Q: What does RPBE give for Ni₃CdZn₂ (space group #123) (compare: mixture)?
A: The bandgap computed using the RPBE functional is 0.00 eV.

Task: estimate the HSE06, of the electrons alone, at long wavelengths result for calcium titanium oxide (space group #148).
Answer: refractive index 2.012 and birefringence 0.194
Experiment gives CaTiO3 (perovskite, Pnma) a refractive index of 2.38 (at 589 nm, mean index) and a size of the birefringence of 0.017 (at 589 nm).

Task: estimate the hybrid DFT (HSE06) result for PtSnSe (space group #198).
Answer: calculated band gap E_g 0.77 eV

Task: estimate the DFT-PBEsol result for Sn₄P₃S (space group #221).
Answer: formation enthalpy -0.14 eV per atom

Task: estimate the DFT-PBEsol result for NaDyPb₂ (space group #123).
Answer: average linear CTE at 300 K from full quasi-harmonic PBEsol calculations 29.5 ppm/K, fraction of the positive thermal expansion canceled by negative-Grüneisen modes at 300 K (PBEsol) 0.0 % and adiabatic dT/dP at T = 300 K (DFT-PBEsol) 14.6 K/GPa

Task: estimate the DFT-PBEsol result for NaHg (space group Cmmm).
Answer: volumetric mass density 7.54 g/cm3 and density of states at the Fermi level 0.35 per eV per atom

Task: estimate the phonons at Γ and the response to a field (r2SCAN+rVV10) result for MgS2 (space group Pa-3) (temperature: 300, carriers: holes, doping: 19).
Answer: static permittivity entered in the AMSET transport calculation 8.4 and ħω_po 44 meV

Q: What does hybrid DFT (HSE06) give for BaHgO₂ (space group #187) (remark: without LO-TO splitting)?
A: The highest-frequency Γ mode without LO–TO splitting is 668 cm^-1.

Task: estimate the r2SCAN+rVV10 result for RbSmSe₂ (space group #166).
Answer: V/N 31.5 Å³ per atom
As measured, it has a volume of 31.26 Å³/atom (153 K, diffraction).

Task: estimate the DFT (r2SCAN) result for LuIr₂Si₂ (space group #129).
Answer: V/N 16.2 Å³ per atom

Q: What does r2SCAN+rVV10, for the best-conducting or the mean polarisation give for TaTeS (space group #156)?
A: The lowest plasmon energy (best-conducting or mean polarization) is 20.15 eV.

Q: What does DFT (r2SCAN) give for Ba₂CuSe (space group #156)?
A: The volumetric mass density is 4.72 g/cm3, the crystal binding energy relative to isolated atoms is 3.78 eV per atom and the density of states at the Fermi level is 0.334 per eV per atom.

Q: What does DFT (r2SCAN) give for TeOF2 (space group P21)?
A: The magnetization M is 0.00 μB/atom.

Task: estimate the the learned potential PET-MAD, at its own relaxed structure and not DFT's result for Li₂C₆I (space group #160).
Answer: equilibrium volume predicted by a machine-learned interatomic potential 13.20 Å³ per atom, E_form (relaxed and evaluated with an ML potential) -0.335 eV per atom and E_hull (ML potential only, no DFT relaxation) 5 meV per atom

Q: What does hybrid DFT (HSE06) give for LiHgB₃O₆ (space group #14)?
A: The calculated band gap E_g is 5.30 eV.

Task: estimate the r2SCAN+rVV10 result for Li₂Mg₂PN (space group #166).
Answer: volumetric mass density 2.14 g/cm3, E_hull (compound itself excluded from the hull) 314 meV per atom, crystal binding energy relative to isolated atoms 3.11 eV per atom and density of states at the Fermi level 0.06 per eV per atom